DFT results

VMnAl2B2 in Amm2, No. 38, +1% biaxial strain in the (001) plane
functional: PET-OMat-S (machine-learned potential)
energy relative to the unstrained cell: 2.161 meV/atom
mean in-plane stress, positive in tension: 3.150 GPa

4H-SiC, +2.4% uniaxial strain along [1-100]
functional: DFT-LDA
remark: doubtful: the result may have an error that comes from the set-up or the analysis
mean electron mass: 0.33 m_e
experiment: unstrained SiC (4H, P63mc): electron mass 0.36 m_e (300 K)

Ge5SiN8 in R-3m, No. 166, -3.6% uniaxial strain along [1-100], other dimensions held
functional: GGA-PBEsol
mean electron mass: 0.36 m_e

Sn2PbSi5 in Cmm2
functional: GGA-PBE
density of states within about 0.2 eV of the Fermi level: 0.085 states/eV per atom

NbWS4 in Cm, -2.4% biaxial strain in the (100) plane
functional: PBE+D3(BJ)
volume: 17.0 Å³/atom

InGaS2, sheet, -2% biaxial strain in its plane
functional: GGA-PBEsol
remark: doubtful
hole mass (harmonic mean over directions): 0.367 m_e

cubic perovskite CaHfO3 in Pm-3m, at 12 GPa
functional: DFT-LDA
calculated band gap: 3.55 eV

TaCo2 in Fd-3m, No. 227, +1% biaxial strain in the (111) plane
functional: DFT-LDA
density of states within about 0.2 eV of the Fermi level: 1.472 states/eV per atom
spin polarisation near the Fermi level: -12.08 %
largest spin moment on one atom: 0.282 μB

PbSb4Te7 in P-3m1, No. 164
functional: rVV10
density: 6.394 g/cm³
mean distance to the nearest neighbour: 3.130 Å
lattice constant a: 4.436 Å
lattice constant c: 24.19 Å
mean distance from the Pb site to its 6 nearest neighbours: 3.265 Å
experiment: a = 4.306, c = 24.017 Å (trigonal)

HfZr2TiO8 in Amm2, No. 38, at 4 GPa
functional: GGA-PBE
lattice constant a: 3.547 Å
lattice constant b: 7.077 Å
lattice constant c: 10.41 Å
density: 6.821 g/cm³
mean distance to the nearest neighbour: 2.008 Å
shortest distance from Zr to its first shell of neighbours: 2.017 Å

Li4ZnCd3As4 in P-43m, at 6 GPa
functional: PBE+D3
volume: 17.9 Å³/atom

RbHgSe in Cmcm, No. 63
functional: WC
volume: 30.3 Å³/atom

FeZnAsCl in Cm, No. 8, -2.4% biaxial strain in the (001) plane
functional: PBE+D3(BJ)
volume: 21.7 Å³/atom

Co2GaAl in P4/mmm, No. 123, +1% biaxial strain in the (110) plane
functional: GGA-PBE
strain normal to the (110) plane: -0.681 %

ScYAl2O6 in R3, No. 146
functional: GGA-PBEsol
density: 4.757 g/cm³
mean distance to the nearest neighbour: 1.928 Å
lattice constant a: 5.160 Å
lattice constant c: 12.89 Å
mean distance from the Y site to its 6 nearest neighbours: 2.324 Å

PtPbSi in F-43m, No. 216
functional: SevenNet-l3i5 (machine-learned potential)
lowest optical phonon at the zone centre (negative if imaginary): 31.93 cm⁻¹

K2PtC2 in P-3m1, -1% biaxial strain in the (0001) plane
functional: GGA-PBEsol
remark: doubtful: the differences between the cells may be largely numerical noise or rounding
hole mass (harmonic mean over directions): 0.467 m_e

Cd2SSe in P4/nmm, No. 129
functional: SevenNet-0 (machine-learned potential)
remark: doubtful: it includes the strain energy of another functional's geometry
energy of formation: -0.48 eV/atom

tetragonal ZrO2
functional: PBEsol+SOC
volume: 11.1 Å³/atom
experiment: volume 11.16 Å³/atom (diffraction)

Sb2Se3 in Pnma, -2% biaxial strain in the (100) plane
functional: PET-OMAD-S+D3(BJ) (machine-learned potential)
volume: 24.1 Å³/atom
experiment: unstrained Sb2Se3 (Pnma): volume 26.92 Å³/atom (diffraction)

HfTiO4 in P-421m, No. 113
functional: GGA-PBEsol
remark: doubtful
mean electron mass: 3.47 m_e

TiSnSi2O8 in P-4m2, No. 115
functional: GGA-PBEsol
remark: doubtful
mean distance from the Ti site to its 4 nearest neighbours: 1.803 Å

Be4MnZn in F-43m
functional: GGA-PBEsol
net moment: 0.45 μB/atom

NaBO2 in Amm2, No. 38
functional: MACE-MPA-0 (machine-learned potential)
volume: 11.5 Å³/atom
experiment: NaBO2 (R-3c): volume 11.08 Å³/atom (diffraction)